Compound; Symmetry; Method; Remark; Result; observed
CaAg6Sb2; P4/mmm; PBEsol; -; lowest zone-center optical phonon frequency (negative if imaginary) 58.86 cm⁻¹; -
URbO3; Pm-3m; LDA+U; doubtful; lowest zone-center optical phonon frequency (negative if imaginary) 103.8 cm⁻¹; -
Zn5Hg2Se2Te5; R3m; PET-OMat-S (machine-learned potential); -; lowest zone-center optical phonon frequency (negative if imaginary) 18.10 cm⁻¹; -
IrGe; P21/c; PET-OMat-S (machine-learned potential); -; lowest zone-center optical phonon frequency (negative if imaginary) 76.89 cm⁻¹; -
InCsTe2; Ama2; PBEsol; -; lowest zone-center optical phonon frequency (negative if imaginary) 19.34 cm⁻¹; -
Au3PSe4; Pmn21; PBEsol; -; lowest zone-center optical phonon frequency (negative if imaginary) 10.67 cm⁻¹; -
PtPdCo6Cr8; P2/m; SevenNet-l3i5 (machine-learned potential); doubtful: it relaxed to a cell whose proportions differ from the given one's by over 8%; lowest zone-center optical phonon frequency (negative if imaginary) -32.33 cm⁻¹; -
TiCrN; P4/nmm; PBEsol; -; lowest zone-center optical phonon frequency (negative if imaginary) 191.7 cm⁻¹; -
Hf5Ga2Si3; R-3m; MACE-MPA-0 (machine-learned potential); -; lowest zone-center optical phonon frequency (negative if imaginary) 50.64 cm⁻¹; -
ScTiPd6; P4/mmm; PET-OMat-S (machine-learned potential); -; lowest zone-center optical phonon frequency (negative if imaginary) 100.0 cm⁻¹; -
vacancy-ordered double perovskite Rb2PtCl6; Fm-3m; r2SCAN+D3(BJ)-ATM; -; "lowest zone-center optical phonon frequency (negative if imaginary) 55.23 cm⁻¹; mean clamped-ion dielectric constant 3.204; direction-averaged n(0) 1.790; optical anisotropy Δn (n_e − n_o) 0.000"; refractive index 1.817 (powder, at 589 nm, grain immersion in white light)
Ti5Ag3; P4/mmm; r2SCAN; -; lowest zone-center optical phonon frequency (negative if imaginary) 63.52 cm⁻¹; -
La2AsTe; P63/mmc; PBEsol; -; lowest zone-center optical phonon frequency (negative if imaginary) 53.54 cm⁻¹; -
Rh3Ti5; Im-3m; PET-OMat-S (machine-learned potential); -; lowest zone-center optical phonon frequency (negative if imaginary) 121.5 cm⁻¹; -
Pd3Co3Fe; Cm; PET-OMat-S (machine-learned potential); -; lowest zone-center optical phonon frequency (negative if imaginary) 86.54 cm⁻¹; -
WTa3C4; Pm-3m; PET-MAD-S 1.6 (machine-learned potential); -; lowest zone-center optical phonon frequency (negative if imaginary) -97.58 cm⁻¹; -